Computed values

ωB97X predicts that Ga2InN3 (space group P3m1, #156) (+2.4% isotropic strain within the (0001) plane) has a computed energy band gap of 6.11 eV. DD-RSH-CAM predicts that La2O6SnSr (space group R-3, #148) (-1.5% uniaxial strain parallel to [11-20]) has a computed energy band gap of 6.70 eV. DFT-LDA gives cubic perovskite LiO3Ta a computed energy band gap of 2.26 eV. In the lab, LiO3Ta (R3c) shows a band gap of 4.8 eV (powder, UV-vis diffuse reflectance). HSE gives Hf3Sb (space group Pm-3n, #223) (same cell size and shape as Ti3Sb) a computed energy band gap of 0.00 eV. r2SCAN+SOC predicts that CHf4N2 (space group I4/mmm, #139) has a computed energy band gap of 0.00 eV. HSE gives Si2C3 (space group C2/m) a computed energy band gap of 1.73 eV. AM05 predicts that BiOPb4Sb (space group I4mm, #107) has a computed energy band gap of 0.00 eV. HSE predicts that hawleyite (CdS) (under biaxial strain of +3% in the (111) plane, other dimensions fixed) has a computed energy band gap of 1.83 eV. In experiments on unstrained CdS (sphalerite, F-43m), the band gap is 2.42 eV (298 K). HSE predicts that Na2AlH5 (space group P4/mmm) has a computed energy band gap of 2.93 eV. HSE12 predicts that AgHfSn (space group P6_3mc, #186) has a computed energy band gap of 0.00 eV. WC gives Ag6O6Te (space group R-3, #148) (remark: doubtful: the gap is so narrow that the bands may be crossed or inverted) a computed energy band gap of 0.12 eV. OFR2 predicts that At4CdZn (space group P222_1, #17) (+3.6% shear deformation between [010] and [001]) has a computed energy band gap of 1.95 eV. HSE06+D3 gives AlClS (space group P3m1, #156) (+0.5% uniaxial strain parallel to [1-100]) a computed energy band gap of 4.93 eV. HISS predicts that MnSnZn (space group P4/nmm, #129) (same cell size and shape as MnZnGe) has a computed energy band gap of 0.00 eV. HSE gives Ge2S10Sn3 (space group P-3m1, #164) (-2.4% isotropic strain within the (0001) plane) a computed energy band gap of 1.38 eV. N12 gives MgBi2O6 (space group P42/mnm) a computed energy band gap of 0.00 eV. Experiment gives MgBi2O6 (P42/mnm) an optical gap of 1.61 eV (diffuse reflectance).